Computed values

Q: What does HSE06+D3 give for Cr2AlC MAX phase (P63/mmc)?
A: The G (polycrystalline average) is 123 GPa, the E (polycrystalline average) is 278 GPa, the ν$_{iso}$ is 0.127, the C11 is 278 GPa, the C12 is 32.6 GPa and the C13 is 46.5 GPa.
In the lab, it shows a shear modulus of 121 GPa (ceramic), a Young's modulus of 288 GPa and a Poisson's ratio of 0.2.

Q: What does PBEsol give for rhombohedral CrPdO$_2$ (R$\bar{3}$m)?
A: The G (polycrystalline average) is 64.2 GPa, the E (polycrystalline average) is 173 GPa, the ν$_{iso}$ is 0.344, the C11 is 220 GPa, the C12 is 107 GPa and the C13 is 162 GPa.

Q: What does r²SCAN give for calcite-type MgCO$_3$?
A: The G (polycrystalline average) is 73.6 GPa, the E (polycrystalline average) is 183 GPa, the C11 is 276 GPa, the C12 is 77.6 GPa, the C13 is 62.2 GPa and the C33 is 164 GPa.
Measurements on it find a shear modulus of 69.9 GPa (Brillouin scattering), a Young's modulus of 169.7 GPa (magnesite), a C11 of 259 GPa (magnesite, 298 K), a C12 of 75.6 GPa (ultrasonic), a C13 of 61 GPa (Brillouin scattering) and a C33 of 153.7 GPa (Brillouin spectroscopy).

Q: What does AM05 give for rhombohedral AlPrO$_3$ (R$\bar{3}$c)?
A: The G (polycrystalline average) is 114 GPa, the E (polycrystalline average) is 286 GPa, the ν$_{iso}$ is 0.258, the C11 is 352 GPa, the C12 is 138 GPa and the C13 is 101 GPa.

Q: What does PBE+U give for infinite-layer NiLaO$_2$?
A: The G (polycrystalline average) is 54.5 GPa, the E (polycrystalline average) is 144 GPa, the ν$_{iso}$ is 0.321, the C11 is 278 GPa, the C12 is 121 GPa and the C13 is 48.9 GPa.

Q: What does MS2 give for beta-K2SO4-type Tl$_2$SeO$_4$ (remark: it relaxed far from the starting structure)?
A: The G (polycrystalline average) is 7.94 GPa, the E (polycrystalline average) is 21.7 GPa, the ν$_{iso}$ is 0.370, the C11 is 42.8 GPa, the C12 is 18.8 GPa and the C13 is 22.5 GPa.

Task: estimate the LDA result for chalcopyrite ZnSnP2 (I-42d).
Answer: G (polycrystalline average) 43.1 GPa, E (polycrystalline average) 109 GPa, ν$_{iso}$ 0.267, C11 116 GPa, C12 59.1 GPa and C13 58.9 GPa

Q: What does optB86b-vdW give for cubic Pd (Fm$\bar{3}$m)?
A: The G (polycrystalline average) is 48.5 GPa, the E (polycrystalline average) is 134 GPa, the ν$_{iso}$ is 0.379, the C11 is 219 GPa, the C12 is 166 GPa and the C13 is 166 GPa.
Measurements on it find a shear modulus of 46.15 GPa (cubic, 298 K), a Young's modulus of 113 GPa (291 K), a Poisson's ratio of 0.39 (polycrystal, 295 K), a C11 of 234.1 GPa and a C12 of 176.1 GPa (fcc).

Task: estimate the PBE+D3 result for orthorhombic ZnBi$_2$B$_2$O$_7$ (Pba2).
Answer: G (polycrystalline average) 46.2 GPa, E (polycrystalline average) 120 GPa, ν$_{iso}$ 0.302, C11 167 GPa, C12 67.0 GPa and C13 68.6 GPa

Q: What does r²SCAN give for sillenite-type Bi$_{12}$GeO$_{20}$?
A: The G (polycrystalline average) is 33.1 GPa, the E (polycrystalline average) is 84.3 GPa, the ν$_{iso}$ is 0.274, the C11 is 128 GPa, the C12 is 29.4 GPa and the C13 is 29.4 GPa.
In the lab, it shows a shear modulus of 34.95 GPa (cubic, single crystal, 295 K, Hill average of single-crystal constants, adiabatic, resonance), a Young's modulus of 82 GPa, a Poisson's ratio of 0.28, a C11 of 128 GPa (single crystal, constant electric field) and a C12 of 30.5 GPa (single crystal, 300 K).

Q: What does HSE06 give for thenardite-type Cd$_2$SiO$_4$?
A: The G (polycrystalline average) is 44.6 GPa, the E (polycrystalline average) is 119 GPa, the ν$_{iso}$ is 0.338, the C11 is 178 GPa, the C12 is 59.1 GPa and the C13 is 135 GPa.

Task: estimate the r²SCAN result for B2 MgY (Pm$\bar{3}$m).
Answer: G (polycrystalline average) 26.6 GPa, E (polycrystalline average) 66.6 GPa, ν$_{iso}$ 0.251, C11 60.3 GPa, C33 60.3 GPa and C44 45.5 GPa
Experiment gives it a shear modulus of 26.8 GPa (Voigt average from measured stiffnesses), a C11 of 53.3 GPa and a C44 of 39 GPa.

Task: estimate the revPBE+D3 result for hexagonal Ti$_2$CS (P6$_3$/mmc).
Answer: G (polycrystalline average) 155 GPa, E (polycrystalline average) 370 GPa, ν$_{iso}$ 0.195, C11 367 GPa, C12 105 GPa and C13 120 GPa
Experimentally, it has a shear modulus of 129 GPa (polycrystal, sound velocity), a Young's modulus of 291 GPa (polycrystal, sound velocity) and a Poisson's ratio of 0.16 (211 MAX phase).

Q: What does r²SCAN+rVV10 give for chalcopyrite SnCdAs$_2$?
A: The G (polycrystalline average) is 25.3 GPa, the E (polycrystalline average) is 66.3 GPa, the ν$_{iso}$ is 0.309, the C11 is 79.6 GPa, the C12 is 46.8 GPa and the C13 is 47.4 GPa.
Measurements on it find a Young's modulus of 75.3 GPa.

Task: estimate the vdW-DF-cx result for AlB2-type ZrB2 (P6/mmm).
Answer: G (polycrystalline average) 236 GPa, E (polycrystalline average) 535 GPa, ν$_{iso}$ 0.136, C11 570 GPa, C12 57.4 GPa and C13 128 GPa
When it is measured, the shear modulus is 231.7 GPa (single crystal, 300 K, rectangular parallelepiped resonance), the Young's modulus is 503 GPa (297 K), the Poisson's ratio is 0.11 (polycrystal), the C11 is 567.8 GPa (single crystal, 300 K), the C12 is 57 GPa (hexagonal) and the C13 is 121 GPa (hexagonal).

Q: What does vdW-DF-cx give for CrVO4-type VInO$_4$?
A: The G (polycrystalline average) is 41.7 GPa, the E (polycrystalline average) is 107 GPa, the ν$_{iso}$ is 0.278, the C11 is 200 GPa, the C12 is 62.6 GPa and the C13 is 72.3 GPa.

Task: estimate the BLYP result for triclinic FeGeO$_6$H$_6$ (P1).
Answer: G (polycrystalline average) 42.0 GPa, E (polycrystalline average) 104 GPa and ν$_{iso}$ 0.240

Task: estimate the vdW-DF2 result for orthorhombic ZrSi$_2$ (Cmcm).
Answer: G (polycrystalline average) 75.8 GPa, E (polycrystalline average) 182 GPa, ν$_{iso}$ 0.202, C11 193 GPa, C12 58.3 GPa and C13 59.7 GPa
Measurements on it find a Young's modulus of 234.8 GPa (orthorhombic) and a Poisson's ratio of 0.22.

Q: What does LDA give for antifluorite Mg$_2$Ge?
A: The G (polycrystalline average) is 47.6 GPa, the E (polycrystalline average) is 111 GPa, the ν$_{iso}$ is 0.171, the C11 is 120 GPa, the C12 is 24.6 GPa and the C13 is 24.6 GPa.
Experimentally, it has a shear modulus of 46.8 GPa (Voigt average from measured stiffnesses), a C11 of 118 GPa (single crystal, 298 K, adiabatic) and a C12 of 23 GPa (single crystal, 298 K, adiabatic).

Q: What does vdW-DF2 give for rock salt YbSe (Fm$\bar{3}$m)?
A: The G (polycrystalline average) is 33.6 GPa, the E (polycrystalline average) is 80.7 GPa, the ν$_{iso}$ is 0.199, the C11 is 109 GPa, the C12 is 12.8 GPa and the C13 is 12.8 GPa.

Task: estimate the SCAN result for zinc blende BP.
Answer: G (polycrystalline average) 178 GPa, E (polycrystalline average) 399 GPa, ν$_{iso}$ 0.120, C11 371 GPa, C12 77.4 GPa and C13 77.4 GPa
Experiment gives it a shear modulus of 136 GPa, a Young's modulus of 324 GPa, a Poisson's ratio of 0.19, a C11 of 354 GPa (single crystal, picosecond interferometry at room temperature) and a C12 of 100 GPa (zincblende, 298 K, Brillouin scattering).

Q: What does optB88-vdW give for rhombohedral NbLiO$_3$ (R3c)?
A: The G (polycrystalline average) is 65.8 GPa, the E (polycrystalline average) is 166 GPa, the ν$_{iso}$ is 0.260, the C11 is 202 GPa, the C12 is 63.7 GPa and the C13 is 69.4 GPa.
As measured, NbLiO3 (R3c) has a shear modulus of 68 GPa, a Young's modulus of 170 GPa, a Poisson's ratio of 0.25, a C11 of 200 GPa (trigonal, single crystal, 298 K, adiabatic), a C12 of 53 GPa (single crystal) and a C13 of 75 GPa (single crystal, constant field).

Task: estimate the revPBE result for B6O (R-3m).
Answer: G (polycrystalline average) 204 GPa, E (polycrystalline average) 468 GPa, ν$_{iso}$ 0.146, C11 570 GPa, C12 118 GPa and C13 46.6 GPa
In experiments on it, the shear modulus is 206 GPa (polycrystal) and the Young's modulus is 470 GPa (ceramic, 298 K, with <1% boron, extrapolated to zero porosity).

Task: estimate the rev-vdW-DF2 result for cubic perovskite SrGeO$_3$.
Answer: G (polycrystalline average) 125 GPa, E (polycrystalline average) 301 GPa, ν$_{iso}$ 0.206, C11 301 GPa, C12 106 GPa and C13 106 GPa